Pd3S [Cmcm, no. 63], +1.5% [100] uniaxial strain by r²SCAN+SOC => density of states within about 0.2 eV of the Fermi level 0.356 states/eV per atom
Mg2CdY3Cu3 [Amm2, no. 38] by r²SCAN => density of states within about 0.2 eV of the Fermi level 0.752 states/eV per atom
VZrCN [P4mm], on the lattice of TiZrCN by optB88-vdW => density of states within about 0.2 eV of the Fermi level 0.575 states/eV per atom
HfZrTiSe6 [Cm], -1% uniaxial strain along [100] by GAM => density of states within about 0.2 eV of the Fermi level 0.141 states/eV per atom
TaFe6In [P4/mmm, no. 123] by WC => density of states within about 0.2 eV of the Fermi level 0.760 states/eV per atom, spin polarisation near the Fermi level -59.89 %, largest spin moment on one atom 2.116 μB
Mo2As3 [C2/m], +1.6% biaxial strain in the (001) plane by GGA-PBEsol => density of states within about 0.2 eV of the Fermi level 0.407 states/eV per atom, energy relative to the unstrained cell 7.056 meV/atom, mean in-plane stress, positive in tension 3.985 GPa
Y5O [R-3m] by GGA-PBEsol => density of states within about 0.2 eV of the Fermi level 0.891 states/eV per atom, shear modulus (Hill average) 30.38 GPa, Young's modulus (Hill average) 77.12 GPa, elastic constant C11 115.5 GPa, elastic constant C12 32.04 GPa, elastic constant C13 22.74 GPa
CuGaSTe [R3m] by TM => density of states within about 0.2 eV of the Fermi level 0.140 states/eV per atom
Zr5Al2B3 [R-3m] by MS1 => density of states within about 0.2 eV of the Fermi level 0.574 states/eV per atom
CrFe5Ni [R3m, no. 160] by GGA-PBEsol => density of states within about 0.2 eV of the Fermi level 1.462 states/eV per atom, spin polarisation near the Fermi level -1.75 %, largest spin moment on one atom 1.796 μB
In2BNP2 [Cm, no. 8] by GGA-PBEsol => density of states within about 0.2 eV of the Fermi level 0.064 states/eV per atom
PdAgSn4 [P4/mmm] by WC => density of states within about 0.2 eV of the Fermi level 0.384 states/eV per atom
In2CuCrS4 [Amm2, no. 38] by GGA-PBEsol => density of states within about 0.2 eV of the Fermi level 0.258 states/eV per atom, spin polarisation near the Fermi level 31.35 %, largest spin moment on one atom 3.733 μB
ScHfAu4Si2 [Amm2], -2.4% biaxial strain in the (001) plane, other dimensions held by HSE => density of states within about 0.2 eV of the Fermi level 0.206 states/eV per atom, energy relative to the unstrained cell 23.44 meV/atom, mean in-plane stress, positive in tension -9.606 GPa
BaAgCuAs2 [P4/nmm, no. 129] by GGA-PBEsol => density of states within about 0.2 eV of the Fermi level 0.420 states/eV per atom, shear modulus (Hill average) 37.39 GPa, Young's modulus (Hill average) 96.51 GPa, elastic constant C11 112.7 GPa, elastic constant C12 58.34 GPa, elastic constant C13 58.00 GPa
Al3Cu4 [I4/mmm, no. 139], -0.5% [001] uniaxial strain by r²SCAN => density of states within about 0.2 eV of the Fermi level 0.183 states/eV per atom, energy relative to the unstrained cell 0.142 meV/atom, uniaxial stress, positive in tension -0.630 GPa
Co2ZrSi2 [I4/mmm, no. 139], biaxially strained by +3% in the (100) plane by r²SCAN+rVV10 => density of states within about 0.2 eV of the Fermi level 0.456 states/eV per atom
DyInCu3Au [R3m, no. 160] by GGA-PBEsol (remark: doubtful) => density of states within about 0.2 eV of the Fermi level 1.330 states/eV per atom
TiMo2S2Se4 [P3m1] by rMS-RPBEl => density of states within about 0.2 eV of the Fermi level 0.241 states/eV per atom
CrMn2Co [Fm-3m], +1.6% biaxial strain in the (110) plane by LDA (remark: doubtful) => density of states within about 0.2 eV of the Fermi level 0.595 states/eV per atom, mean Fermi velocity 2.740 10⁵ m/s, spin polarisation near the Fermi level 31.86 %, largest spin moment on one atom 2.062 μB, magnetocrystalline anisotropy (positive for an easy axis) -0.004 meV/atom, magnetocrystalline anisotropy per volume (positive for an easy axis) -0.052 MJ/m³
Mg2Ag3PdAl4 [P1, no. 1], +2.4% [100] uniaxial strain by rMS-RPBEl => density of states within about 0.2 eV of the Fermi level 0.286 states/eV per atom
Zr6SiP2 [P-62m] by AM05 => density of states within about 0.2 eV of the Fermi level 0.346 states/eV per atom
ZrNiSi3 [Cmmm] by LDA => density of states within about 0.2 eV of the Fermi level 0.209 states/eV per atom
PuGa [I4/mmm, no. 139] by PBEsol+SOC => density of states within about 0.2 eV of the Fermi level 2.117 states/eV per atom, largest spin moment on one atom 4.812 μB, largest orbital moment on one atom, in size 2.015 μB
Rh5Ni [Cmmm], on the lattice of Rh5Pt by BEEF-vdW => density of states within about 0.2 eV of the Fermi level 1.700 states/eV per atom, spin polarisation near the Fermi level 6.44 %, largest spin moment on one atom 0.743 μB
NiGe [C2/m, no. 12] by optB86b-vdW => density of states within about 0.2 eV of the Fermi level 0.404 states/eV per atom
hexagonal Mn3Sn [P63/mmc, no. 194], at 2 GPa by MS2 => density of states within about 0.2 eV of the Fermi level 0.792 states/eV per atom, spin polarisation near the Fermi level -38.54 %, largest spin moment on one atom 3.494 μB; vs observed: Mn3Sn (hexagonal, AB-stacked breathing kagome, P63/mmc) at ambient pressure: ordered moment 3 μB (for Mn, neutron diffraction)
CaZn2As2 [P4/nmm, no. 129] by WC+SOC (remark: doubtful) => density of states within about 0.2 eV of the Fermi level 0.260 states/eV per atom
Heusler TiRu2Al by GGA-PBEsol => density of states within about 0.2 eV of the Fermi level 0.911 states/eV per atom, mean Fermi velocity 3.393 10⁵ m/s, shear modulus (Hill average) 100.8 GPa, Young's modulus (Hill average) 263.6 GPa, elastic constant C11 360.1 GPa, elastic constant C12 163.1 GPa
Sr2LaSnO [P4/mmm, no. 123] by OFR2 => density of states within about 0.2 eV of the Fermi level 0.483 states/eV per atom
V2W7 [P-3m1, no. 164] by MS2 => density of states within about 0.2 eV of the Fermi level 0.385 states/eV per atom
T′-La2CuO4 by GGA-PBEsol => density of states within about 0.2 eV of the Fermi level 0.136 states/eV per atom